First-principles data

Within MACE-MPA-0 (machine-learned potential), tetragonal strontium calcium titanium oxide SrCaTi2O6 (P4/mmm) is found to have a volume of 12.0 Å³ per atom. tetragonal WO2Cl (P4/mmm) (ε_biax = +0.8% in the (001) plane) was studied in PET-OMat-S (machine-learned potential), where its volume equals 19.1 Å³ per atom. Within DFT-PBE, cubic LaFeO3 (Pm-3m) is found to have a volume of 11.7 Å³ per atom. In experiments on LaFeO3 (Pnma), the volume is 12.14 Å³/atom (275 K, diffraction). Ti3CoPd2Ge3 (Amm2) (-2% uniaxial strain along [001]) was studied in DFT-r2SCAN, where its volume equals 14.8 Å³ per atom. Within PET-OMat-S (machine-learned potential), orthorhombic NbTa5C3N3 (Imm2) is found to have a volume of 11.9 Å³ per atom. Within DFT-r2SCAN, GeIn2S2Te2 (Imm2) is found to have a volume of 26.2 Å³ per atom. Within PET-OMat-S (machine-learned potential), tetragonal calcium titanium manganese oxide Ca2TiMnO6 (P4/mmm) (remark: not the ground state) is found to have a volume of 11.4 Å³ per atom. Within PET-MAD-S 1.6 (machine-learned potential), rhombohedral magnesium zinc selenide MgZnSe2 (R3m) (ε_biax = +1.5% in the (0001) plane) is found to have a volume of 25.0 Å³ per atom. Within r²SCAN+rVV10, TiS2 (P-3m1) (+3% biaxial strain in the (0001) plane) is found to have a volume of 20.2 Å³ per atom. Experimentally, unstrained TiS2 (P-3m1) has a volume of 18.96 Å³/atom (diffraction). Within MACE-MPA-0 (machine-learned potential), BaSrO2 (R-3m) (-3% biaxial strain in the (0001) plane) is found to have a volume of 18.8 Å³ per atom. C1b PtMnSb was studied in DFT-PBE, where its volume equals 20.6 Å³ per atom. Experiment gives it a volume of 19.86 Å³/atom (diffraction). Within DFT-PBE, GeSb2Se2Te2 (Imm2) is found to have a volume of 31.1 Å³ per atom. orthorhombic sodium tantalum niobium oxide Na2TaNbO6 (Pmm2) (12 GPa) was studied in DFT-PBEsol, where its volume equals 11.6 Å³ per atom. Within DFT-r2SCAN, hexagonal intermetallic AlCu (P-6m2) ([1-100] axis strained uniaxially by +1%) is found to have a volume of 13.3 Å³ per atom. Experiment gives unstrained AlCu (C2/m) a volume of 14.03 Å³/atom (diffraction). trigonal B3P2As (P3m1) was studied in GFN1-xTB (tight binding), where its volume equals 12.3 Å³ per atom. Within DFT-PBE, rhombohedral lead cadmium telluride PbCdTe2 (R-3m) (ε_biax = -0.5% in the (0001) plane) is found to have a volume of 31.5 Å³ per atom.